DFT results

## tetragonal ordered Zn0.5Cd0.5O [No. 123]
PBEsol+D4 results
remark: doubtful
DOS within ~0.2 eV of E_F: 0.041 states/eV per atom

## RuNiGe2 [P21]
DFT (LDA) results
remark: doubtful
DOS within ~0.2 eV of E_F: 0.193 states/eV per atom

## tetragonal Na2Zn (101) surface [No. 140], 6.7 Å thick
DFT (r2SCAN) results
remark: doubtful
DOS within ~0.2 eV of E_F: 0.500 states/eV per atom

## tetragonal AgNiCuAl (110) surface [No. 99], 8.2 Å thick
DFT-PBEsol results
remark: doubtful
DOS within ~0.2 eV of E_F: 0.491 states/eV per atom

## Cu3Au-type VPt3 (111) surface, 9.1 Å thick
DFT (r2SCAN) results
DOS within ~0.2 eV of E_F: 0.998 states/eV per atom
spin polarisation in the vicinity of the Fermi level: 37.55 %
maximum atom-resolved spin moment: 1.847 Bohr magnetons

## dhcp Al (0001) surface, 16.6 Å thick
DFT-PBEsol results
DOS within ~0.2 eV of E_F: 0.423 states/eV per atom

## orthorhombic WP (001) surface, 12.5 Å thick
DFT-PBE results
DOS within ~0.2 eV of E_F: 0.537 states/eV per atom

## orthorhombic Si2C (010) surface [No. 20], 11.0 Å thick
DFT (r2SCAN) results
remark: doubtful: the cells may differ in a second way, such as a distortion that only some of them made, so their differences needn't come from the stated change
DOS within ~0.2 eV of E_F: 0.203 states/eV per atom

## rhombohedral Mn4Cu [No. 166]
DFT (r2SCAN) results
DOS within ~0.2 eV of E_F: 0.997 states/eV per atom

## tetragonal FeCu4Al5 (101) surface [No. 123], 11.5 Å thick
DFT (LDA) results
remark: doubtful
DOS within ~0.2 eV of E_F: 0.397 states/eV per atom

## θ-TaN (11-20) surface, 10.2 Å thick
DFT-PBEsol results
DOS within ~0.2 eV of E_F: 0.417 states/eV per atom

## tetragonal TaSTe (001) surface [No. 119], 10.4 Å thick
DFT (r2SCAN) results
DOS within ~0.2 eV of E_F: 0.278 states/eV per atom

## monoclinic CrTaN2 [No. 8]
DFT-PBEsol results
remark: not the ground state
DOS within ~0.2 eV of E_F: 0.617 states/eV per atom
avg. Fermi velocity v_F: 3.206 10⁵ m/s
spin polarisation in the vicinity of the Fermi level: 35.83 %
maximum atom-resolved spin moment: 1.563 Bohr magnetons

## rutile WO2 [P42/mnm], (001) surface, 4.1 Å film
DFT-PBEsol results
DOS within ~0.2 eV of E_F: 0.287 states/eV per atom

## L12 ScPt3 (111) surface [No. 221], 4.6 Å thick
AM05 results
DOS within ~0.2 eV of E_F: 1.145 states/eV per atom

## tetragonal LiAlSi (001) surface [No. 129], 13.2 Å thick
RPBE+D3 results
DOS within ~0.2 eV of E_F: 0.175 states/eV per atom

## monoclinic TaW2Mo2 (100) surface [No. 12], 19.4 Å thick
DFT (r2SCAN) results
DOS within ~0.2 eV of E_F: 0.557 states/eV per atom

## TaB, (110) slab, film thickness ~11 Å
DFT-PBE results
DOS within ~0.2 eV of E_F: 0.538 states/eV per atom

## orthorhombic Nb2SC (010) surface [No. 44], 9.5 Å thick
DFT-PBE results
DOS within ~0.2 eV of E_F: 0.599 states/eV per atom

## CuSi2P3 [P3m1], (11-20) surface, 7.5 Å film
PBE+D4 results
DOS within ~0.2 eV of E_F: 0.485 states/eV per atom

## monoclinic NbReSi4 [No. 12]
DFT-PBEsol results
DOS within ~0.2 eV of E_F: 0.193 states/eV per atom

## orthorhombic PtPdGeSi [No. 26]
r²SCAN+SOC results
DOS within ~0.2 eV of E_F: 0.237 states/eV per atom

## hexagonal LuThAl6 (11-20) surface [No. 187], 12.6 Å thick
DFT-PBEsol results
DOS within ~0.2 eV of E_F: 0.481 states/eV per atom

## monoclinic ordered ZrSi0.5Ge0.5 (010) surface [No. 11], 5.8 Å thick
PW91 results
DOS within ~0.2 eV of E_F: 0.411 states/eV per atom

## B2 CoAl (110) surface, 10.0 Å thick
DFT (r2SCAN) results
DOS within ~0.2 eV of E_F: 0.525 states/eV per atom

## cubic Ni [No. 225]
DFT-PBEsol results
DOS within ~0.2 eV of E_F: 1.630 states/eV per atom
avg. Fermi velocity v_F: 2.920 10⁵ m/s
spin polarisation in the vicinity of the Fermi level: -79.28 %
maximum atom-resolved spin moment: 0.659 Bohr magnetons
lab value: ordered moment 0.6 μB (for Ni, reduced to saturation at 0 K)

## orthorhombic Ti3MoN2 (100) surface [No. 44], 4.1 Å thick
DFT-PBE results
DOS within ~0.2 eV of E_F: 0.806 states/eV per atom

## fcc Pd
DFT-PBEsol results
DOS within ~0.2 eV of E_F: 2.134 states/eV per atom
avg. Fermi velocity v_F: 2.932 10⁵ m/s

## orthorhombic TiPdSi2 (100) surface [No. 31], 5.9 Å thick
DFT-PBE results
DOS within ~0.2 eV of E_F: 0.636 states/eV per atom

## rhombohedral Ti2CN (11-20) surface [No. 166], 8.9 Å thick
DFT-PBEsol results
DOS within ~0.2 eV of E_F: 0.433 states/eV per atom

## rhombohedral ordered Zr0.5Ti0.5N (11-20) surface [No. 166], 9.4 Å thick
DFT-PBE results
remark: doubtful
DOS within ~0.2 eV of E_F: 0.369 states/eV per atom

## NbMo [Cmmm], (100) surface, 6.4 Å film
DFT-PBEsol results
DOS within ~0.2 eV of E_F: 1.883 states/eV per atom